Compound; Space group; System; Method; Result; observed
IrCo5Al2; Amm2; -; MACE-MPA-0 (machine-learned potential); "shear modulus (VRH average) 55.39 GPa; Hill Young's modulus EH 150.3 GPa; Hill-averaged Poisson ratio 0.356; longitudinal acoustic velocity (polycrystalline average) 5.164 km s⁻¹; polycrystalline transverse sound velocity 2.439 km s⁻¹; elastic Debye temperature θD 356.4 K"; -
CrWN2; Cm; -; DFT-PBEsol; net magnetic moment μ 0.0 μB per atom; -
anti-CdCl2-type diyttrium carbide; -; biaxially strained by -1.5% in the (10-10) plane; BEEF-vdW; cell volume per atom 22 A^3/atom; unstrained Y2C (R-3m): volume = 22.71 Å³/atom (diffraction)
NbPt4Se8Te2; P3m1; +2.4% biaxial strain in the (0001) plane, other dimensions held; HSE06+D3(BJ); calculated band gap Eg 0.0 eV; -